Calculated properties

## HgAl2SiAs4 (I2_12_12_1)
r2SCAN+rVV10 results
ionisation energy of a hydrogen-like donor: 7.1 meV
donor Bohr radius: 72.5 Å
total (electronic + ionic) dielectric constant ε0 for screening of a point charge: 14.0

## Li2Sr2ScAlN4 (P21)
HSE results
calculated smallest valence-to-conduction band separation at the same k-point: 3.42 eV
calculated Eg^SOC: 3.23 eV

## zirconium nitride Zr4N5 (P2_1/m)
r²SCAN results
modulus of rigidity: 127 GPa
modulus of elasticity: 321 GPa

## lead bismuth niobium selenide Pb6Bi3Nb5Se19 (Amm2)
r2SCAN+rVV10 results
magnetic moment per atom: 0.00 μ_B/atom

## zirconium arsenide Zr3As (Cmcm)
r²SCAN results
magnetic moment per atom: 0.00 μ_B/atom

## luzonite-type In0.75Ga0.25As (P-43m)
HSE results
magnetic moment per atom: 0.00 μ_B/atom

## Ca3Al3Ge2TaO14 (P321)
HSE results
magnetic moment per atom: 0.00 μ_B/atom

## ordered Cs0.5Rb0.5Zn4SbTe3O16 (P2)
r²SCAN results
modulus of rigidity: 39 GPa
modulus of elasticity: 105 GPa

## potassium protactinium iridium silicide K5Pa4Ir12Si12 (Cmmm), (010)-oriented surface
r2SCAN+rVV10 results
surface energy γ: 0.11 J/m2

## LiMnN (P4/mmm)
r²SCAN results
atomic volume: 11.1 Å³/atom

## TiW3C4 (R-3m)
r²SCAN results
formation enthalpy: -0.33 eV per atom

## LiCaV3MoO12 (C2/m)
r2SCAN+rVV10 results
calculated band-gap energy: 2.80 eV

## Hf3Au4Sn4 (Cm), neutral Sn vacancy
r²SCAN results
change in total cell magnetization due to one vacancy: 0.00 Bohr magnetons

## Ta-Fe-Al compound Ta2FeAl3 (R-3m)
r2SCAN, from the Fermi surface results
mean intraband plasma frequency: 3.47 eV

## Cu14MgHg6In13BS35 (P1)
r2SCANh results
calculated band-gap energy: 0.78 eV

## platinum zinc gallium silicide Pt4ZnGa4Si3 (R3m), (10-17)-oriented surface
r²SCAN results
surface energy γ: 1.08 J/m2

## zinc vanadium oxide Zn3V2O8 (P4_332)
r²SCAN results
magnetic moment per atom: 0.00 μ_B/atom

## Zr-Ga-Al compound ZrGa2Al (P-3m1), (10-11)-oriented surface
r²SCAN results
surface energy γ: 1.02 J/m2

## hafnium nitride Hf7N (P6_3/mmc), (10-13)-oriented surface
GGA-PBEsol results
surface energy γ: 2.10 J/m2

## Ti3SiC2 (P63/mmc)
r²SCAN results
atomic volume: 12.0 Å³/atom
expt.: volume = 11.89 Å³/atom (diffraction)

## Co3Cu6Ag2Au2Al6 (I4/mmm)
r²SCAN results
remark: the magnetic order is undecided
magnetic moment per atom: 0.04 μ_B/atom

## thulium copper antimonide Tm6CuSb2 (P-62m)
r²SCAN results
modulus of rigidity: 38 GPa
modulus of elasticity: 96 GPa

## ordered LiBa0.5Sr0.5P (P-3m1)
HSE results
formation enthalpy: -1.07 eV per atom

## ordered ZrGe0.5Si0.5Se (P2_1/m)
r²SCAN results
atomic volume: 19.0 Å³/atom

## KLi8CuCo5Si5O20 (Pc)
r2SCAN+U results
ρ: 3.45 g/cm^3
energy relative to competing phases: 36 meV/atom

## KHf2TaN4 (P63mc)
r²SCAN results
modulus of rigidity: 104 GPa
modulus of elasticity: 260 GPa

## BaY3Pt4 (Pmmn)
GGA-PBEsol results
formation enthalpy: -1.06 eV per atom

## titanium tin carbide Ti10Sn2C9 (R-3m)
r²SCAN results
ρ: 5.55 g/cm^3
energy relative to competing phases: 30 meV/atom
cohesion energy: 6.68 eV per atom
N(EF): 0.26 per eV per atom

## Ag12PbHg6Ge5S24 (P1)
r2SCANh results
atomic volume: 23.5 Å³/atom

## Co-Ni compound Co7Ni (Fm-3m)
r²SCAN results
modulus of rigidity: 95 GPa
modulus of elasticity: 247 GPa

## palladium zinc boride Pd6Zn2B (Fm-3m), (111)-oriented surface, slab: large
the study of adsorption in BEEF-vdW (on RPBE's structures) results
BEEF-vdW error estimate for E_ads(C): 0.45 eV
BEEF-vdW ensemble spread in ΔE_ads(CH3): 0.16 eV
BEEF-vdW ensemble uncertainty in the adsorption energy difference between C and CH3: 0.37 eV

## barium copper uranium oxide Ba2CuUO6 (I4/m), element: O
r²SCAN results
O vacancy formation energy E_vac at the surface: 2.54 eV